First-principles data

| crystal | space group | functional | volume [Å³ per atom] | lab value |
|---|---|---|---|---|
| Lu2YPt2 | P42/mnm | r2SCAN | 23 | - |
| Li4Mn2AgAs3 | Imm2 | r2SCAN | 17 | - |
| Co2O3 (cobalt(III) oxide) | C2/m | r²SCAN+rVV10 | 10 | - |
| beta-NaFeO2-type lithium gallium selenide | - | r²SCAN+rVV10 | 23 | volume = 22.98 Å³/atom (diffraction) |
| Cl4 Fe2 O1 | C2/m | r²SCAN+U | 25 | - |
| monoclinic Sr2MnMoO6 | - | r2SCAN | 13 | volume = 12.81 Å³/atom (diffraction) |
| NbO2Br (niobium dioxide bromide) | Ama2 | r²SCAN+rVV10 | 17 | - |
| inverse trirutile Mn2TeO6 | P4_2/mnm | r²SCAN+U | 11 | - |
| Au1 I2 La2 | R-3m | r²SCAN+rVV10 | 37 | - |
| S6 Sc1 Ti3 | Cmc2_1 | r2SCAN | 19 | - |
| As1 Au3 Cs3 Sb1 | P2_1/m | r²SCAN+rVV10 | 34 | - |
| Ag1 Cr1 Fe1 S3 | Cm | r²SCAN+rVV10 | 18 | - |
| Ba1 Co1 Cu1 O3 | C2/c | r2SCAN | 15 | - |
| NiVSiO5 | Cc | r²SCAN+U | 11 | - |
| Ag2 Ba1 Mg2 | P4/nmm | PBE | 27 | - |
| Be2 P2 Sr1 | P-3m1 | HSE06 | 17 | - |
| VO(OH) (vanadium oxyhydroxide) | Pc | r²SCAN+U | 8 | - |
| Eu1 Nb2 O6 Sr1 | Fm-3m | r2SCAN | 13 | - |
| Ba2 Cu1 Na1 O4 | I4/mmm | PBE | 16 | - |
| As1 Cs4 I1 | P2_1/m | r²SCAN+rVV10 | 47 | - |
| Cl3 Li1 V1 | P6_322 | HSE06 | 20 | - |
| Bi2 F3 Mn1 O3 | Cc | r²SCAN+rVV10 | 13 | - |
| Cl4 Gd1 Li1 | I4_1/a | r²SCAN+rVV10 | 23 | volume = 22.91 Å³/atom (diffraction) |
| β-Cu2P2O7 | C2/m | PBE | 12 | volume = 10.91 Å³/atom (diffraction) |
| Fe1 Pd2 Te1 | I4/mmm | r2SCAN | 17 | - |
| defect chalcopyrite CdAl2S4 | I-4 | PBE | 23 | volume = 22.82 Å³/atom (diffraction) |
| Mn2 O4 Ru1 | P4_1 | r2SCAN | 11 | - |
| Be1 Cl4 Mn1 | Cmcm | r²SCAN+U+rVV10 | 21 | - |
| TiH3 (titanium trihydride) | P6_3/mmc | r2SCAN | 6 | - |
| Ag1 Al3 Sc2 | P-6m2 | r2SCAN | 18 | - |
| Co1 Ga1 O5 Sr2 | P1 | r²SCAN+U | 13 | - |
| Cu2 S4 Si1 Sr1 | I-42m | r2SCAN | 20 | - |